Simulation summary

columbite titanium dioxide, Nb(Ti), 25% Nb / HSE03 / theoretical widest band gap in the vicinity of the Fermi level: 2.996 eV / theoretical occupied-unoccupied gap: 0.000 eV / cell spin magnetic moment: 1 μB / largest local magnetic moment (spin contribution): 0.699 μB; vs experimental value: TiO2 (Pbcn): band gap 3.18 eV (powder, nanostructure, valence-loss EELS and UV-VIS diffuse reflectance)
Cd₂HgS₃ (space group P3m1, no. 156) / GGA-PBE / theoretical widest band gap in the vicinity of the Fermi level: 0.634 eV / theoretical occupied-unoccupied gap: 0.634 eV